formula & space group & case & lab value & method & remark & result \\
\hline
tetragonal RhNi$_5$Mo$_4$Mg$_2$ & I4/mmm & - & - & DFT-PBEsol & - & average DOS within approximately ±0.4 eV of the Fermi level 0.753 states/eV per atom; ΔH$_{mix}$ relative to MgMo$_2$Rh$_3$ (P4/mmm) and MgMo$_2$Ni$_3$ (P4/mmm) 7.955 meV atom⁻¹ \\
tetragonal Zn$_3$Pd$_2$Ti & P4mm & - & - & DFT-PBEsol & - & net magnetic moment μ 0.1 μ_B/atom \\
orthorhombic Pt$_3$Fe$_2$ & Fdd2 & - & - & PET-OMat-S (machine-learned potential) & - & isotropic shear modulus μ (Hill approximation) 37.75 GPa; Hill-averaged Young's modulus 106.6 GPa; Poisson's ratio (Hill) 0.411; longitudinal wave speed c$_L$ in a polycrystal 3.980 km/s; transverse sound velocity v$_t$ of the polycrystalline aggregate 1.543 km/s; Debye temperature Θ$_D$ from the average sound velocity 213.1 K \\
tetragonal Ga$_2$NiRhLa(100) & P4/nmm & 8.5 Å film & - & DFT (LDA) & doubtful: it includes the strain energy of another functional's geometry & surface energy 1.6 J m-2 \\
hexagonal InPtTh(10$\bar{1}$0) & P$\bar{6}$2m & 13.0 Å film & - & DFT-PBEsol & - & work function φ 3.3 eV \\
cubic Mn & I$\bar{4}$3m & gallium substitutional (GaMn) (site 4 of 4), 1 in 29 & - & DFT-r2SCAN & doubtful: the cells may be in different spin or electronic states, so their differences needn't come from the stated change & average DOS within approximately ±0.4 eV of the Fermi level 0.738 states/eV per atom; total spin moment per cell 29.49 Bohr magnetons \\
triclinic CuWO4 & P-1 & (110) surface, 6.9 Å film & bulk CuWO4 (triclinic, wolframite-related, P-1): band gap = 2.3 eV (300 K, optical absorption) & HISS & not the ground state & calculated bandgap 3.8 eV \\
orthorhombic AlAu$_2$Ca(100) & Pnma & 3.7 Å film & - & DFT-HSE06 & - & calculated bandgap 0.0 eV \\
tetragonal In$_5$TiSc$_4$(110) & P4/mmm & 8.8 Å film & - & DFT-PBEsol & - & average DOS within approximately ±0.2 eV of the Fermi level 1.043 states/eV per atom; spin polarization near E$_F$ 1.35 %; maximum local spin moment 0.472 Bohr magnetons \\
hexagonal Ga$_3$InAg$_3$(0001) & P6$_3$/mmc & 7.1 Å film & - & SG4 & doubtful & average DOS within approximately ±0.2 eV of the Fermi level 0.418 states/eV per atom \\
TaNbCN & P3m1 & (11-20) surface, 6.0 Å film & - & DFT-r2SCAN & - & average nearest-neighbour interatomic distance 2.101 Å; height difference between the highest and lowest nuclei in the film 4.278 Å; smallest interatomic separation 2.008 Å \\
monoclinic TaGaBaO$_5$ & C2/c & - & - & DFT-HSE06 & - & calculated widest band gap in the vicinity of the Fermi level 5.033 eV; calculated gap between the highest occupied and lowest unoccupied levels 5.033 eV \\